## HfNi3 in I4/mmm
r²SCAN results
ΔE_f: -0.44 eV per atom
observed: HfNi3 (P63/mmc): formation enthalpy = -200 kJ/mol

## PtSbI in P-1
r2SCAN+rVV10 results
ΔE_f: -0.34 eV per atom

## B4O3N2 in Cm
r²SCAN results
ΔE_f: -2.00 eV per atom

## SnNiScLi in F-43m
r²SCAN results
ΔE_f: -0.63 eV per atom

## Au3Pd2Ba8 in C2/m
r2SCAN+rVV10 results
ΔE_f: -0.52 eV per atom

## TcTa7HfCu7N16 in C2/m
r²SCAN results
ΔE_f: -0.69 eV per atom

## Ti5O6 in Cm
r2SCAN+U results
ΔE_f: -2.82 eV per atom

## RhNbO4 in P-421m
r²SCAN results
ΔE_f: -2.09 eV per atom

## TaInZn2O6 in R3
r²SCAN results
ΔE_f: -2.19 eV per atom

## Bi3LaO9 in P-31m
r2SCAN+rVV10 results
ΔE_f: -1.41 eV per atom

## ScSb5O14 in P-1
r²SCAN results
ΔE_f: -1.76 eV per atom

## CaCoSc2SbI4 in R3m
r2SCANh results
ΔE_f: -1.32 eV per atom